First-principles data

With r2SCAN+rVV10, we obtain for a neutral F interstitial defect (F_i) in lonsdaleite (C) (72-atom supercell) (remark: doubtful: the moment doesn't fit the electron count, so bands are partly filled on this k-mesh) a total spin moment per cell of 0.856 Bohr magnetons and a maximum spin magnetic moment on a single atom of 0.107 Bohr magnetons.

With PET-OMat-S (machine-learned potential), we obtain for orthorhombic intermetallic Ag3Cd3Sn2 [Pmm2] a VRH shear modulus G of 8.80 GPa and a Young's modulus (Voigt–Reuss–Hill average) of 24.95 GPa.

Calculations on a neutral Zn monovacancy (VZn) (site 1 of 3) in 9R-ZnS (supercell of 24 atoms, under sulfur-rich conditions) with GGA-PBE yield a defect formation enthalpy ΔHf of 2.4 eV.

With MACE-MPA-0 (machine-learned potential), we obtain for the (100) facet of monoclinic ScBN2 [C2/m] (d_slab = 10.1 Å) a specific surface energy of 1.5 J/m^2.

With PW91+U, we obtain for tetragonal intermetallic LaGdPt2Bi2 [P-4m2] a maximum spin magnetic moment on a single atom of 6.901 Bohr magnetons.

Calculations on FeNi [R-3m] with GGA-PBE yield a density of electronic states g(E) within roughly 0.2 eV on either side of the Fermi level of 0.909 states/eV per atom, a ⟨vF⟩ of 3.441 10⁵ m/s, a spin polarisation of the electronic states near the Fermi level of -62.23 % and a maximum spin magnetic moment on a single atom of 2.551 Bohr magnetons. When FeNi (alloy, Fm-3m) is measured, the ordered moment is 2.6 μB (for Fe, neutron diffuse scattering).

Calculations on a neutral P-on-Al antisite (next to 1 As and 3 P) in GaAl5AsP5 [Pmm2] (24-atom cell) with r²SCAN yield a calculated largest spacing between adjacent energy levels near the Fermi level of 0.751 eV and a calculated E_gap (HOMO-LUMO) of 0.000 eV.

Calculations on the (0001) facet of hexagonal Pt2Si3 (platinum silicide) [P6_3/mmc] (d_slab = 6.0 Å) with PET-OMat-S (machine-learned potential) yield a specific surface energy of 1.0 J/m^2.

With r²SCAN, we obtain for cubic Sr2CaMoO6 (strontium calcium molybdenum oxide) [Fm-3m] (remark: doubtful) a CBM effective mass of 0.90 m_0.

With r²SCAN, we obtain for tetragonal Si2CGe [P-4m2] a density of electronic states g(E) within roughly 0.4 eV on either side of the Fermi level of 0.068 states/eV per atom.

Calculations on monoclinic ordered CaGe0.5Sn1.5O3 [Cm] with HSE06@PBE yield a calculated electronic band gap of 2.4 eV.

Calculations on the (010) surface of Pd2Al [Pnma] (8.2 Å film) with GGA-PBE yield an E_vac − EF of 4.6 eV.

Calculations on the (010) facet of orthorhombic Ta2O5 (tantalum oxide) [Pmmn] (d_slab = 19.5 Å) with LDA yield a conduction band minimum below the vacuum level of 5.0 eV. Experimentally, Ta2O5 (phase not stated) has an electron affinity of 3.3 eV.

With GGA-PBEsol, we obtain for hexagonal Sc2SeTe2 [P-6m2] (remark: doubtful) a density of electronic states g(E) within roughly 0.2 eV on either side of the Fermi level of 0.068 states/eV per atom.

Calculations on a neutral O interstitial in SnSi2Ge3 [P3m1] (24-atom cell) with r²SCAN yield a density of electronic states g(E) within roughly 0.4 eV on either side of the Fermi level of 0.045 states/eV per atom.

Calculations on F substituting for O (next to 2 Mg and 4 Zn) in MgZnO2 [Pmmn] (under -2% of biaxial strain in the (010) plane, 1 in 16) with PBE+D3 (remark: doubtful: it includes the strain energy of another functional's geometry) yield an energy of substitution of 1.4 eV.

With PBEsol+D3(BJ), we obtain for a free-standing 2D crystal of rhombohedral ordered AlTe0.5Se0.5 [R3m] (4-layer-thick film) (remark: doubtful) an ionization energy of 5.3 eV.

Calculations on a free-standing 2D crystal of monoclinic LiBiCl4 (lithium bismuth chloride) [C2/m] (2-layer-thick film) with PBE+D3 yield a calculated electronic band gap of 2.9 eV.

Calculations on the (001) facet of fcc Co (d_slab = 8.8 Å) with WC yield a density of electronic states g(E) within roughly 0.2 eV on either side of the Fermi level of 1.207 states/eV per atom, a spin polarisation of the electronic states near the Fermi level of -74.56 % and a maximum spin magnetic moment on a single atom of 1.870 Bohr magnetons.

Calculations on Si substituting for As (SiAs) in rhombohedral ordered Ga0.5Al0.5As0.5Sb0.5 [R3m] (at a (0001) biaxial strain of +0.8% (ordered structure's axes), site fraction 1/7) with GGA-PBEsol yield a calculated largest spacing between adjacent energy levels near the Fermi level of 0.483 eV and a calculated E_gap (HOMO-LUMO) of 0.000 eV.

With LDA, we obtain for a free-standing 2D crystal of rhombohedral Bi2Te2Se [R-3m] (2-layer-thick film) a calculated electronic band gap of 0.4 eV. Experimentally, bulk Bi2Te2Se (kawazulite, rhombohedral tetradymite-type, R-3m) has a band gap of 0.3 eV (single crystal, 295 K, infrared reflectance with Kramers-Kronig analysis).

Calculations on Y substituting for Nb in NbSi2C3 [P3m1] (11.1% Y) with TPSS yield a density of electronic states g(E) within roughly 0.4 eV on either side of the Fermi level of 0.304 states/eV per atom.

Calculations on rhombohedral ordered Mg0.5Cd0.25Zn0.25O [R3m] with HSE yield a calculated electronic band gap of 2.9 eV.

With LDA, we obtain for I substituting for Se (ISe) (site 1 of 3) in a sheet of As2Se3 (dopant: I, 5.56%) (remark: doubtful) an E_vac − EF of 4.6 eV.

Calculations on the (110) facet of orthorhombic intermetallic MnCoPd2 [Pmmm] (d_slab = 6.7 Å) with GGA-PBE yield a density of electronic states g(E) within roughly 0.2 eV on either side of the Fermi level of 1.000 states/eV per atom, a spin polarisation of the electronic states near the Fermi level of -74.46 % and a maximum spin magnetic moment on a single atom of 3.986 Bohr magnetons.

Calculations on tetragonal ZrVF6 (zirconium vanadium fluoride) [I4/mmm] with RPBE yield a maximum spin magnetic moment on a single atom of 2.628 Bohr magnetons.

Calculations on a neutral Si vacancy (site 5 of 10) in SnPbSi10Ge12 [P1] (24-atom cell) with r²SCAN yield a mean outward NN displacement Δr around the defect of -0.281 Å and a maximum change in position of a host atom of 0.449 Å.

Calculations on a neutral Te monovacancy (VTe) (next to 2 Bi and 1 Sb) in a sheet of BiSbSeTe2 (20 atoms per supercell, pure elements as reference) with PET-OMat-S (machine-learned potential) yield a defect formation enthalpy ΔHf of 1.4 eV.

Calculations on a neutral Li interstitial in zinc-blende AlP [F-43m] (32-atom cell, P-rich) with GGA-PBE (remark: doubtful: it includes the strain energy of another functional's geometry) yield a defect formation enthalpy ΔHf of 0.5 eV.

Calculations on orthorhombic K2AgP (potassium silver phosphide) [Cmcm] with PET-MAD-S 1.6+D3(BJ) (machine-learned potential) yield a frequency of the highest optical mode at Γ in the computed cell of 304.6 cm-1.

Calculations on the (10-10) facet of stage-1 LiC6 (d_slab = 11.2 Å) with GGA-PBE yield a density of electronic states g(E) within roughly 0.2 eV on either side of the Fermi level of 0.283 states/eV per atom.

Calculations on the (100) facet of tetragonal MoGaAs (molybdenum gallium arsenide) [I4mm] (d_slab = 4.9 Å) with RPBE (remark: doubtful: it includes the strain energy of another functional's geometry) yield a specific surface energy of 1.3 J/m^2.